Simulation summary

Formula  Symmetry  Case  Method  Remark  Result  expt.
CaV2O6  C2/m  -  DFT (PBEsol)  without LO-TO splitting  top zone-centre optical mode 995 cm⁻¹  highest zone-centre phonon 958 cm⁻¹ (powder, Raman spectroscopy)
CdSn₂Se₂Te  P3m1, no. 156  +3% biaxial strain in the (0001) plane  DFT (PBEsol)  without LO-TO splitting  top zone-centre optical mode 140 cm⁻¹  -
RbIn₂TlSe₄  P6̄m2, no. 187  +2% biaxial strain in the (10-10) plane  SCAN+rVV10  -  average volume per atom 28.1 Å³/atom  -
ZrWSe₂Te₂  P6̄m2, no. 187  -  DFT (PBEsol)  -  density of states within about 0.2 eV of the Fermi energy 0.696 states/eV per atom  -